Computed values

Experiment gives GaN (P63mc) a volume of 11.52 Å³/atom (diffraction). We ran PET-OMat-S (machine-learned potential) on zinc blende GaN in F$\bar{4}$3m and found that its volume per atom is 11.8 Å³ per atom.
When Cd at the In position in Ti$_{2}$InC in P6$_{3}$/mmc (substituted fraction x = 1/8) is calculated with DFT-r2SCAN, the electronic density of states near the Fermi level (within about 0.4 eV) is 0.370 states/eV per atom.
When a 3C-AlN(110) slab (t$_{film}$ = 9.3 Å) is calculated with DFT-PBE (remark: doubtful: it includes the strain energy of another functional's geometry), the E$_{surf}$ is 2.29 J/m^2.
We ran PW91 on the (001) surface of ScB12 in Fm-3m (7.4 Å film) (remark: doubtful: it includes the strain energy of another functional's geometry) and found that its E$_{surf}$ is 3.86 J/m^2.
When a NiAs-type CrSb(10$\bar{1}$0) slab (t$_{film}$ = 10.4 Å) is calculated with DFT-PBE, the E$_{surf}$ is 0.92 J/m^2.
Experiment gives CdTe (F-43m) a band gap of 1.56 eV (0 K). When CdTe in P3m1 is calculated with PBE0@PBE, the calculated max. energy gap near E$_{F}$ is 2.326 eV and the calculated energy of the lowest unoccupied state relative to the highest occupied state is 2.326 eV.
When B at the Si position (site 3 of 5) in SnSi$_{5}$ in P3m1 (substituted fraction x = 1/20) is calculated with WC, the calculated energy of the lowest unoccupied state relative to the highest occupied state is 0.000 eV.
We ran DFT-PBE on an Al$_{3}$Zn(111) slab in Pm$\bar{3}$m (t$_{film}$ = 9.3 Å) and found that its ⟨d$_{NN}$⟩ is 2.809 angstrom, its vertical distance between the film's topmost and bottommost nuclei is 6.934 angstrom and its shortest interatomic distance is 2.789 angstrom.
We ran DFT-PBE on a Cu$_{2}$TlSe$_{2}$(100) slab in I4/mmm (t$_{film}$ = 5.7 Å) and found that its electronic density of states near the Fermi level (within about 0.2 eV) is 0.536 states/eV per atom.
We ran DFT-PBE on Tl9Sb2AsS9 in P3m1 and found that its mixing enthalpy with respect to R3m Tl$_{3}$AsS$_{3}$ and R3m Tl$_{3}$SbS$_{3}$ is 1.006 meV atom⁻¹.
We ran DFT (LDA) on the (100) surface of Ge3Si2C in Imm2 (5.5 Å film) and found that its E$_{surf}$ is 1.33 J/m^2.
We ran DFT-PBE on ScYSi$_{2}$O$_{7}$ in C2 (remark: doubtful) and found that its direction-averaged hole mass m$_{h}$ (harmonic mean) is 2.498 m_e.
Experimentally, bulk SnS (orthorhombic puckered-layer (Pmcn), Pnma) has a smallest direct gap of 1.28 eV (300 K, polarized reflection/transmission). We ran DFT-PBEsol on a SnS(110) slab in Pnma (t$_{film}$ = 3.8 Å) and found that its calculated minimum direct energy gap is 0.987 eV.
When Al substituting for Zn (site 1 of 2) in MgZnO2 in Ama2 (1 in 8) is calculated with DFT-PBE, the lattice parameter a is 6.565 angstrom, the lattice constant b is 7.870 angstrom, the c is 7.937 angstrom, the average of the 4 shortest interatomic distances from the doping site is 1.815 angstrom and the ΔV/V (per-atom volumes) is -0.073 %.
We ran DFT-PBE on a SnGe$_{2}$SeTe$_{2}$(010) slab in Cm (t$_{film}$ = 6.3 Å) and found that its E$_{surf}$ is 0.28 J/m^2.
We ran PBE+D3(BJ) on a two-dimensional (2D) nanosheet of BiSb$_{3}$Te$_{6}$ in Pm (layer number N = 1) and found that its ionisation energy is 5.02 eV.
We ran DFT-r2SCAN on Cd$_{2}$SO in P4/mmm and found that its volume per atom is 16.8 Å³ per atom.
When a neutral C-on-Al antisite in Zr$_{5}$Al$_{2}$C$_{3}$ in C2/m (30-atom supercell, elemental reference states) is calculated with DFT-PBE (remark: doubtful: it includes the strain energy of another functional's geometry), the E$_{f}$ is 3.06 eV.
We ran PBEsol+D3 on a neutral Li vacancy (next to 1 Br and 5 Cl) in ordered LiCl$_{0.75}$Br$_{0.25}$ in C2/m (+3% equibiaxial strain in (001) ∥ cubic {311}, supercell size: 32 atoms) (remark: doubtful: the moment doesn't fit the electron count, so bands are partly filled on this k-mesh) and found that its total spin moment m$_{s}$ of the cell is 0.551 Bohr magnetons and its maximum atom-resolved spin moment is 0.155 Bohr magnetons.
When a neutral In-on-Sb antisite (site 2 of 7) in In$_{6}$GaSb$_{7}$ in R3m (42-atom host supercell) is calculated with DFT-PBE, the mean outward NN displacement Δr around the defect is -0.029 angstrom and the greatest distance moved by any host atom is 0.053 angstrom.
Experimentally, YNbO4 (β-fergusonite, C2/c) has a density of 5.57 g/cm³ (calculated from cell). We ran DFT-r2SCAN on YNbO$_{4}$ in P2/c and found that its lattice parameter a is 5.108 angstrom, its lattice constant b is 5.432 angstrom, its c is 5.313 angstrom, its ρ$_{calc}$ is 5.565 g/cm³, its ⟨d$_{NN}$⟩ is 1.969 angstrom and its lattice angle β of the conventional cell is 95.71 degrees.
When Cu$_{2}$In$_{2}$HfSnO$_{8}$ in Imm2 is calculated with DFT-r2SCAN, the mean nearest-neighbour (NN) distance of hafnium for a coordination number of 4 is 1.971 angstrom.
We ran DFT (LDA) on ordered W$_{0.25}$Mo$_{0.75}$ in P2/m and found that its calculated band gap is 0.00 eV.
When ZnS (phase not stated) is measured, the ionisation energy is 7.5 eV. When the (10-10) surface of 6H-ZnS in P63mc (7.8 Å film) is calculated with DFT (LDA), the ionisation energy is 5.26 eV.
When a (111) film of Ni (about 12 Å thick) is calculated with DFT-PBE, the net magnetization is 0.66 Bohr magnetons per atom.
When a (0001)-oriented slab of Si$_{3}$N$_{4}$ (~7 Å thick, outermost N replaced by P) is calculated with HSE06@PBE, the EA is 3.93 eV.
When a Sn$_{2}$GeSeTe$_{2}$(11$\bar{2}$0) slab in P3m1 (t$_{film}$ = 6.4 Å) is calculated with DFT-r2SCAN, the EA is 4.17 eV.
When a neutral N vacancy (next to 4 In and 2 Sc) in ordered Sc$_{0.5}$In$_{0.5}$N in P4/mmm (32-atom supercell, elemental reference states) is calculated with DFT-PBE, the E$_{f}$ is 1.48 eV.
We ran PBE+D3(BJ) on a two-dimensional (2D) nanosheet of HfSn$_{4}$S$_{10}$ in C2/m (layer number N = 1) (remark: doubtful: the k-mesh, or the interpolation on it, may be too coarse) and found that its energy of cleavage is 0.45 J/m^2.
When the (11-20) surface of Ga4AlP5 in R3m (3.8 Å film) is calculated with MACE-MPA-0 (machine-learned potential), the E$_{surf}$ is 0.69 J/m^2.
We ran PET-OMat-S (machine-learned potential) on InAlPSb in Pmm2 and found that its maximum phonon frequency at Γ (simulation cell) is 387.6 1/cm.
When a neutral S vacancy in rock salt MgS in Fm$\bar{3}$m (32-atom host supercell) is calculated with DFT-PBEsol, the mean outward NN displacement Δr around the defect is -0.072 angstrom and the greatest distance moved by any host atom is 0.072 angstrom.